ZnPbTe2 in R-3m / SevenNet-0 (machine-learned potential) / volume per atom 29 Å3/atom
C9H8BrNO2 in P-1 / r2SCAN+D3(BJ) / volume per atom 10 Å3/atom [experiment: volume 11.08 Å³/atom (296 K, diffraction)]
aluminium antimonide (AlSb) in F-43m / MACE-MPA-0 (machine-learned potential) / volume per atom 30 Å3/atom [experiment: volume 28.86 Å³/atom (diffraction)]
ordered In0.5Al0.5P0.25As0.75 in Cmm2, biaxial ε∥ = -1.5%, (001) plane / HSE06 hybrid DFT / volume per atom 24 Å3/atom
FeSi-type SnRh, at 3 GPa / BEEF-vdW / volume per atom 17 Å3/atom [experiment: SnRh (P213) at ambient pressure: volume 16.92 Å³/atom (diffraction)]
rutile tantalum(IV) oxide in P42/mnm, biaxial ε∥ = -2.4%, (110) plane / r2SCAN meta-GGA / volume per atom 11 Å3/atom [experiment: unstrained TaO2 (I41/a): volume 11.31 Å³/atom (diffraction)]
Ga2InBSb4 in R3m / PET-OMAD-S (machine-learned potential) / volume per atom 27 Å3/atom
Pt3Pu in Pm-3m / AM05 (remark: doubtful) / volume per atom 17 Å3/atom [experiment: volume 17.29 Å³/atom (diffraction)]
GaBN2 in P-4m2, [110] axis strained uniaxially by -1% / HSE06 hybrid DFT / volume per atom 8 Å3/atom
Ag3Ru4 in R-3m, +1% biaxial strain in the (0001) plane / r2SCAN meta-GGA / volume per atom 15 Å3/atom
FeCaSrN2 in C2/m, [100] axis strained uniaxially by -2.25% / PET-OMat-S (machine-learned potential) / volume per atom 17 Å3/atom
LaBaS2F in P4/nmm / HSE06 hybrid DFT / volume per atom 26 Å3/atom